Volume: theory against experiment

Na3(HSO4)(SO4) (P21/c): calculated: r2SCAN 12.81 Å³/atom | measured: 12.74 Å³/atom (100 K, diffraction); 12.90 Å³/atom (diffraction); 12.87 Å³/atom (294 K, diffraction)
MnTe (P63/mmc): calculated: PBEsol 21.49 Å³/atom; MACE-MPA-0 (machine-learned potential) 23.92 Å³/atom; r2SCAN 24.48 Å³/atom; LDA 21.51 Å³/atom | measured: 25.25 Å³/atom (diffraction); 24.89 Å³/atom (diffraction); 25.08 Å³/atom (diffraction)
C14H20Cl2N4O4 (P-1): calculated: r²SCAN+rVV10 9.51 Å³/atom | measured: 10.38 Å³/atom (294 K, diffraction)
PbZrO3 (Amm2): calculated: RPBE 15.41 Å³/atom; MACE-MPA-0+D3(BJ) (machine-learned potential) 14.95 Å³/atom; PBE 15 Å³/atom; r²SCAN0 14.44 Å³/atom; LDA 14.08 Å³/atom | measured: 14.36 Å³/atom (diffraction)